When AlBiO3 (R-3) (+1.2% biaxial strain in the (0001) plane) is calculated with r2SCAN+D4, the average volume per atom is 14.2 A^3/atom.
When Ga2AlN3 (P63mc) is calculated with r²SCAN, the average volume per atom is 11.1 A^3/atom.
We ran MACE-MPA-0 (machine-learned potential) on Ga3P2As (I-4m2, tetragonal) and found that its incompressibility is 78 GPa.
We ran PET-OMAD-S (machine-learned potential) on Ge3Si3N8 (C2) (+3% biaxial strain in the (100) plane) and found that its energy relative to the unstrained structure is 17.30 meV per atom and its mean in-plane stress (negative in compression) is 8.773 GPa.
We ran PBEsol on Fe4ScLuO8 (C2/m, monoclinic) (remark: not the ground state) and found that its magnetic moment per atom is 1.29 μ_B/atom.
We ran PBEsol on Ag2CoBi (Fm-3m) (on the lattice of Ag2CoSn) and found that its largest local magnetic moment (spin contribution) is 1.377 μ_B.
We ran PBEsol on VHfGe2 (R-3m, rhombohedral) (lattice fixed to that of HfTiGe2) and found that its magnetic moment per atom is 0.19 μ_B/atom.
We ran PBEsol on Al2GaP3 (C222, orthorhombic) (under biaxial strain of -2% in the (010) plane) and found that its average volume per atom is 19.9 A^3/atom.
We ran GFN1-xTB (tight binding) on hcp Pd and found that its average volume per atom is 15.9 A^3/atom. In the lab, Pd (Fm-3m) shows a volume of 14.75 Å³/atom (diffraction).
We ran PBE on NbO2 (P42/mnm, tetragonal) (lattice fixed to that of VO2) and found that its N(E) within ~0.2 eV of E_F is 0.517 states/eV per atom.
When Hf2CaBaO6 (I-42m, tetragonal) is calculated with PBE (remark: doubtful), the hole effective mass (harmonic mean over directions) is 1.317 m0.
When LaHfNO2 (Imma) is calculated with r²SCAN, the hole effective mass (harmonic mean over directions) is 0.526 m0 and the ΔE (vs. Pmma phase) is -67.98 meV per atom.
When Zr2TaCN2 (P3m1, trigonal) (at a pressure of 6 GPa) is calculated with PBE, the average volume per atom is 11.6 A^3/atom.
We ran PET-OMat-S (machine-learned potential) on Ta3HfC4 (Pm-3m, cubic) and found that its minimum optical phonon frequency ω_min at the Γ point (imaginary modes negative) is 146.3 cm^-1.
We ran r²SCAN on Si4C (Cm) (+0.5% biaxial strain in the (0001) plane) and found that its largest C–ligand distance in the first coordination shell is 2.126 Å.
We ran PBE on a sheet of In2GaSe3 and found that its ionization potential is 5.83 eV.